HSE06 predicts that the Sc-Co-Al compound ScCo2Al (space group Fm-3m) (lattice parameters set to ScCo2Sn values) (remark: doubtful; without LO-TO splitting) has a highest zone-center phonon frequency of 264 cm-1.
GFN1-xTB (tight binding) gives 1T-platinum disulfide (space group P-3m1) (applied [1-100]–[0001] shear of +1.12%) (remark: doubtful: it relaxed to a cell whose proportions differ from the given one's by over 8%; without LO-TO splitting) a highest zone-center phonon frequency of 325 cm-1. Experiment gives PtS2 (P-3m1) a highest zone-centre phonon of 343 cm⁻¹ (film, Raman).
r²SCAN gives ScCuS2 (scandium copper sulfide) (space group R-3m) (remark: without LO-TO splitting) a highest zone-center phonon frequency of 437 cm-1.
PET-OMat-S+D3(BJ) (machine-learned potential) predicts that HfZrNiS4 (hafnium zirconium nickel sulfide) (space group Cm) (+2% equibiaxial strain in (001)) (remark: without LO-TO splitting) has a highest zone-center phonon frequency of 387 cm-1.
r²SCAN predicts that the Ag-Al compound Ag5Al (space group P4/mmm) (+0.75% strain applied along the [100] axis) (remark: without LO-TO splitting) has a highest zone-center phonon frequency of 242 cm-1.
PET-OMat-S (machine-learned potential) predicts that SnSe2 (tin diselenide) (space group I-42d) (-3% strain applied along the [110] axis) (remark: without LO-TO splitting) has a highest zone-center phonon frequency of 231 cm-1.
PET-OMat-S (machine-learned potential) predicts that the Ta-Co-Rh compound TaCoRh (space group C2/m) (remark: without LO-TO splitting) has a highest zone-center phonon frequency of 245 cm-1.
PBEsol predicts that NaICl6 (space group R-3) (remark: without LO-TO splitting) has a highest zone-center phonon frequency of 282 cm-1.
r2SCAN+D3(BJ) gives H6O2ICl (space group R3m) (-3% equibiaxial strain in (0001)) (remark: without LO-TO splitting) a highest zone-center phonon frequency of 3032 cm-1.
PET-MAD-S 1.6+D3(BJ) (machine-learned potential) gives HgZn5S6 (space group P3m1) (remark: without LO-TO splitting) a highest zone-center phonon frequency of 348 cm-1.
PBEsol gives Cs2AgRhCl6 (cesium silver rhodium chloride) (space group P-3m1) (+1% equibiaxial strain in (10-10)) (remark: without LO-TO splitting) a highest zone-center phonon frequency of 314 cm-1.
r²SCAN predicts that rock-salt titanium nitride (+2% equibiaxial strain in (111)) (remark: without LO-TO splitting) has a highest zone-center phonon frequency of 502 cm-1.
r²SCAN gives CsRb2As (space group Fm-3m) (remark: without LO-TO splitting) a highest zone-center phonon frequency of 87 cm-1.
r²SCAN gives Hf2CrAuC (hafnium chromium gold carbide) (space group P4/mmm) (at a pressure of 4 GPa) (remark: without LO-TO splitting) a highest zone-center phonon frequency of 797 cm-1.
PBEsol gives the Mg-Y-Sc-Ir compound Mg4YSc3Ir2 (space group Amm2) (remark: without LO-TO splitting) a highest zone-center phonon frequency of 258 cm-1.
r²SCAN predicts that BaCu2Se2 (space group P-3m1) (on the lattice of SrCu2Se2) (remark: without LO-TO splitting) has a highest zone-center phonon frequency of 211 cm-1.